Calculated properties

Pb6CdHgSe2Te6 (#44)
functional: DFT-r2SCAN
remark: doubtful: it includes the strain energy of another functional's geometry
mixing enthalpy with respect to Amm2 Pb3HgSeTe3 and Amm2 Pb3CdSeTe3: 0.056 meV per atom

ZnSiO3 (C2/m), neutral Si vacancy, 30-atom cell
functional: AM05
total magnetic moment per cell: 4 μ_B
largest atomic spin magnetic moment: 0.537 μ_B

wurtzite ZnS (P63mc), Au substituting for Zn, 12.5% Au
functional: DFT-PBEsol
a-axis lattice constant: 3.785 angstrom
length of lattice vector c: 6.297 angstrom
mean dopant–neighbour distance over the 4 closest atoms: 2.419 angstrom
change in cell volume per atom: 1.405 %

Ga4Al3BN4As4 (#156)
functional: DFT-PBE
remark: doubtful: it includes the strain energy of another functional's geometry
E_f: -0.19 eV per atom

monoclinic ZrO2 (P21/c)
functional: DFT-PBEsol
cell volume per atom: 11.6 Å³ per atom
lab value: volume = 11.74 Å³/atom (diffraction)

Heusler Co2MnGa (Fm-3m), (110) surface, 8.0 Å film
functional: DFT-PBEsol
average nearest-neighbour interatomic distance: 2.395 angstrom
distance between the top and bottom atomic planes of the slab: 6.282 angstrom
shortest interatomic distance: 2.343 angstrom

palladium
functional: PW91
polycrystalline longitudinal sound velocity: 4.313 km s⁻¹
polycrystalline transverse sound velocity: 1.761 km s⁻¹
Debye temperature from elastic constants: 239.4 K
lab value: longitudinal speed of sound = 4.599 km/s (298 K, quasi-isotropic), transverse speed of sound = 1900 m/s (fcc), Debye temperature = 274 K (bulk value)

RbAlHf2O6 (#123)
functional: DFT (LDA)
remark: doubtful
hole effective mass (harmonic mean over directions): 2.485 mₑ